First-principles data

| compound | symmetry | case | method | remark | result | observed |
|---|---|---|---|---|---|---|
| WTiO4 | P-6m2, #187 | - | DFT-r2SCAN | doubtful | density of states within about 0.2 eV of the Fermi energy 0.143 states/eV per atom | - |
| alumina | R-3, #148 | -1.5% biaxial strain parallel to (0001) | DFT-PBE | - | volume 9.0 Å3/atom | unstrained Al2O3 (R-3c): volume 8.50 Å³/atom (diffraction) |
| HfZrO4 | Cmmm | - | DFT-PBEsol | - | K0 216 GPa | - |
| RhCo3 | P-6m2, #187 | - | DFT-PBE | - | total magnetic moment per atom 0.00 Bohr magnetons per atom | - |
| L10 NiFe | P4/mmm, #123 | - | DFT-PBE | - | volume 11.3 Å3/atom | volume 11.49 Å³/atom (diffraction) |
| SrPbTi2O6 | P4/mmm | -1.2% biaxial strain in the (001) plane | PET-OMAD-S (machine-learned potential) | - | E(ε) − E(0) 3.838 meV atom⁻¹; direction-averaged in-plane stress σip (positive for tension) -4.411 GPa | - |
| cubic barium zirconate | Pm-3m, #221 | -1.6% biaxial strain parallel to (110) | GW (G0W0 from LDA) | - | calculated band-gap energy 4.69 eV | unstrained BaZrO3 (perovskite, Pm-3m): band gap 5.0 eV (powder, optical spectroscopy) |
| Cd3Hg2S3Se2 | R3m, #160 | -1.5% biaxial strain parallel to (0001) | DFT-r2SCAN | - | E(ε) − E(0) 3.409 meV atom⁻¹; direction-averaged in-plane stress σip (positive for tension) -1.356 GPa | - |